Simulation summary

| Crystal | Symmetry | System | Method | Result | lab value |
|---|---|---|---|---|---|
| BaSrTi2O6 | Pm | - | DFT (PBEsol) | lattice constant a 3.961 Å; lattice constant b 3.931 Å; lattice constant c 7.913 Å; density 5.617 g/cm³; mean distance to the nearest neighbour 2.064 Å; β of the conventional cell 90.14 ° | - |
| MoN$_{2}$Ti$_{3}$ | No. 44 | uniaxial [010] strain of -0.75% | DFT (r2SCAN) | lattice constant a 4.183 Å; lattice constant b 4.148 Å; lattice constant c 8.591 Å; density 5.961 g/cm³; mean distance to the nearest neighbour 2.027 Å; shortest distance from N to its first shell of neighbours 1.984 Å | - |
| 8H-zinc sulphide | - | (0001) in-plane biaxial strain of -0.8% | DFT (r2SCAN) | lattice constant a 3.779 Å; lattice constant c 25.02 Å; density 4.184 g/cm³; mean distance to the nearest neighbour 2.323 Å; shortest distance from Zn to its first shell of neighbours 2.323 Å; longest distance from Zn to its first shell of neighbours 2.331 Å | unstrained ZnS (8H, P63mc): a = 3.82, c = 24.96 Å; unstrained ZnS (wurtzite, P63mc): density = 4 g/cm³ (specific gravity) |
| In3GaN3As | P3m1 | -1% biaxial strain in the (11-20) plane | DFT (PBEsol) | lattice constant a 3.552 Å; lattice constant c 12.18 Å; density 6.560 g/cm³; mean distance to the nearest neighbour 2.171 Å; shortest distance from N to its first shell of neighbours 2.087 Å; longest distance from N to its first shell of neighbours 2.191 Å | - |
| C$_{2}$CrMo | No. 194 | (0001) in-plane biaxial strain of -0.5% | DFT (PBEsol) | lattice constant a 2.782 Å; lattice constant c 10.90 Å; density 7.819 g/cm³; mean distance to the nearest neighbour 2.070 Å; shortest distance from C to its first shell of neighbours 2.033 Å; longest distance from C to its first shell of neighbours 2.183 Å | - |
| FHLa | No. 216 | at p = 12 GPa | DFT (PBE) | lattice constant a 5.563 Å; density 6.132 g/cm³; mean distance to the nearest neighbour 2.409 Å | - |
| RhCoAs | Pnma | - | DFT (PBE) | lattice constant a 5.950 Å; lattice constant b 3.789 Å; lattice constant c 7.010 Å | a = 5.918, b = 3.746, c = 7.029 Å (diffraction, on the paper's own axes) |
| S$_{2}$SeTi$_{3}$ | No. 8 | uniaxial [100] strain of -1.6% | DFT (PBEsol) | lattice constant a 8.487 Å; lattice constant b 3.292 Å; lattice constant c 6.519 Å; density 5.327 g/cm³; mean distance to the nearest neighbour 2.447 Å; shortest distance from S to its first shell of neighbours 2.427 Å | - |
| Ni$_{3}$PtSi$_{4}$ | No. 36 | uniaxial [010] strain of -0.8% | DFT (PBE) | lattice constant a 6.846 Å; lattice constant b 11.44 Å; lattice constant c 5.322 Å; density 7.707 g/cm³; mean distance to the nearest neighbour 2.322 Å; shortest distance from Ni to its first shell of neighbours 2.304 Å | - |
| SnReSe4 | P-3m1 | at 0.5 GPa | rev-vdW-DF2 | lattice constant a 3.692 Å; lattice constant c 11.65 Å; density 7.497 g/cm³; mean distance to the nearest neighbour 2.630 Å; shortest distance from Sn to its first shell of neighbours 2.699 Å; longest distance from Sn to its first shell of neighbours 2.699 Å | - |
| InGa3O6 | R3 | +1% biaxial strain in the (0001) plane | DFT (PBEsol) | lattice constant a 5.186 Å; lattice constant c 13.59 Å; density 6.610 g/cm³; mean distance to the nearest neighbour 1.965 Å; shortest distance from Ga to its first shell of neighbours 1.938 Å; longest distance from Ga to its first shell of neighbours 2.112 Å | - |
| GeO$_{6}$SiTi | No. 3 | (001) in-plane biaxial strain of -3% | DFT (r2SCAN) | lattice constant a 5.118 Å; lattice constant b 5.753 Å; lattice constant c 5.540 Å; density 2.787 g/cm³; mean distance to the nearest neighbour 1.668 Å; shortest distance from Si to its first shell of neighbours 1.601 Å | - |
| WCrB8 | C2/m | - | DFT (PBE) | lattice constant a 7.474 Å; lattice constant b 2.925 Å; lattice constant c 7.444 Å; density 6.649 g/cm³; mean distance to the nearest neighbour 1.838 Å; β of the conventional cell 98.37 ° | - |
| stannite-type silver zinc tin sulfide | - | (110) in-plane biaxial strain of +0.75% | DFT (PBEsol) | lattice constant a 5.474 Å; lattice constant c 11.97 Å; density 4.891 g/cm³; mean distance to the nearest neighbour 2.396 Å; shortest distance from Zn to its first shell of neighbours 2.343 Å; longest distance from Zn to its first shell of neighbours 2.354 Å | unstrained Ag2ZnSnS4 (pirquitasite, I-4): density = 4.822 g/cm³ (calculated from X-ray cell, X-ray diffraction); unstrained Ag2ZnSnS4 (pirquitasite, stannite type, I-42m): a = 5.786, c = 10.829 Å |
| Tm3Fe7C2 | P63/mmc | - | DFT (PBE) | lattice constant a 5.102 Å; lattice constant c 13.86 Å | - |
| In$_{3}$N$_{8}$Sc$_{5}$ | No. 25 | uniaxial [010] strain of +2.4% | DFT (PBE) | lattice constant a 3.241 Å; lattice constant b 9.415 Å; lattice constant c 6.418 Å; density 5.777 g/cm³; mean distance to the nearest neighbour 2.258 Å; shortest distance from N to its first shell of neighbours 2.209 Å | - |
| O3-type NaCrS2 | R-3m | - | DFT (PBEsol) | lattice constant a 3.538 Å; lattice constant c 19.24 Å; density 3.322 g/cm³; mean distance to the nearest neighbour 2.506 Å | a = 3.534, c = 19.49 Å (CsCl2I type), density = 3.3 g/cm³ (caswellsilverite, calculated from cell, X-ray) |
| ferroelectric orthorhombic hafnia | - | uniaxial [100] strain of +2% | DFT (PBE) | lattice constant a 5.373 Å; lattice constant b 5.023 Å; lattice constant c 5.067 Å; density 10.22 g/cm³; mean distance to the nearest neighbour 2.063 Å; shortest distance from O to its first shell of neighbours 2.036 Å | unstrained HfO2 (phase not stated): density = 10.2 g/cm³ |
| HfMoN$_{4}$Nb$_{2}$ | No. 8 | uniaxial [001] strain of +0.75% | DFT (PBE) | lattice constant a 12.30 Å; lattice constant b 2.982 Å; lattice constant c 5.207 Å; density 9.909 g/cm³; mean distance to the nearest neighbour 2.192 Å; shortest distance from Mo to its first shell of neighbours 2.162 Å | - |
| CdNaSb | No. 62 | (100) in-plane biaxial strain of +1.2% | DFT (r2SCAN) | lattice constant a 7.931 Å; lattice constant b 4.801 Å; lattice constant c 8.626 Å; density 5.200 g/cm³; mean distance to the nearest neighbour 3.018 Å; shortest distance from Cd to its first shell of neighbours 2.915 Å | - |
| Cu$_{5}$NiSn$_{2}$ | No. 25 | - | DFT (PBE) | lattice constant a 4.338 Å; lattice constant b 5.412 Å; lattice constant c 4.862 Å; density 8.930 g/cm³; mean distance to the nearest neighbour 2.628 Å; shortest distance from Sn to its first shell of neighbours 2.673 Å | - |
| Se$_{4}$SnTa | - | atomically thin sheet, uniaxial Δa/a$_{0}$ = +1.5%, with a the shortest lattice vector | DFT (PBEsol) | lattice constant a 3.668 Å; lattice constant b 6.696 Å; mean distance to the nearest neighbour 2.608 Å; height between the outermost atoms 3.109 Å; shortest distance from Ta to its first shell of neighbours 2.567 Å; longest distance from Ta to its first shell of neighbours 2.606 Å | - |
| GaInN$_{8}$Y$_{6}$ | No. 12 | - | DFT (LDA) | lattice constant a 21.50 Å; lattice constant b 3.372 Å; lattice constant c 5.836 Å; density 6.542 g/cm³; mean distance to the nearest neighbour 2.335 Å; β of the conventional cell 95.13 ° | - |
| Ge$_{3}$Sn | No. 164 | (0001) in-plane biaxial strain of +4.5% | DFT (PBEsol) | lattice constant a 4.351 Å; lattice constant c 13.48 Å; density 5.058 g/cm³; mean distance to the nearest neighbour 2.530 Å; shortest distance from Ge to its first shell of neighbours 2.465 Å; longest distance from Ge to its first shell of neighbours 2.662 Å | - |